Simulation summary

Au4CaSb2 [R-3m] by r²SCAN+rVV10 → volume per atom 22.0 A^3/atom
TaNbCo6Al4 [I4/mmm], -2.25% biaxial strain in the (001) plane by MACE-MPA-0 (machine-learned potential) → volume per atom 12.3 A^3/atom
Sc2PbSnO6 [R3] by r2SCAN meta-GGA → volume per atom 13.1 A^3/atom
Hf4PtPd [P4/mmm] by GGA-PBEsol → volume per atom 18.8 A^3/atom
AuGaS2 [R-3m] by r2SCAN meta-GGA → volume per atom 20.1 A^3/atom
Mg4Bi2O [I4/mmm] by HSE06 hybrid DFT → volume per atom 20.2 A^3/atom
ordered In0.5Ga0.5AlO3 [R-3], uniaxial strain ε = +0.5% along [0001] by r2SCAN meta-GGA → volume per atom 10.5 A^3/atom
Zn3STe2 [P63mc] by r2SCAN meta-GGA → volume per atom 25.5 A^3/atom
NbS [P-6m2] by r2SCAN meta-GGA → volume per atom 15.6 A^3/atom; vs lab value: volume = 15.55 Å³/atom (diffraction)
Zn3GaAlSe6 [R3m] by MACE-MPA-0 (machine-learned potential) → volume per atom 24.0 A^3/atom
Nb2CrZn [P4/mmm] by r2SCAN meta-GGA → volume per atom 15.4 A^3/atom
Ti3Zn [I4/mmm] by WC → volume per atom 15.6 A^3/atom
Ag3Tl2BiO6 [C2/m], +1.6% biaxial strain in the (100) plane by r2SCAN meta-GGA → volume per atom 17.1 A^3/atom
ZnAg [P-3m1] by GGA-PBEsol → volume per atom 15.4 A^3/atom; vs lab value: ZnAg (Pm-3m): volume = 15.72 Å³/atom (diffraction)
Hg3SeTe2 [Imm2] by PET-OMAD-S+D3(BJ) (machine-learned potential) → volume per atom 31.4 A^3/atom
Ag4RhNi [I422] by GGA-PBEsol → volume per atom 15.9 A^3/atom